DFT results

compound	symmetry	system	theory	result	measured
AgCsF3 perovskite	I4/mcm	-	DFT-PBE	volume per atom 19.0 Å³ per atom	volume 17.94 Å³/atom (diffraction)
AsLiMg	F-43m	uniaxial strain ∥ [001]: +1.5%, transverse dimensions constant	MS2	E(ε) − E(0) 1.279 meV/atom; uniaxial stress (tension positive) 1.499 GPa	-
NbMo2CrN4	P-3m1	-	MACE-MPA-0 (machine-learned potential)	softest optical mode frequency at q = 0 (negative if unstable) 114.7 cm^-1	-
GeMg2O6Sn	R3	-	rigid-ion Morse (force field)	bulk elastic modulus 203 GPa	-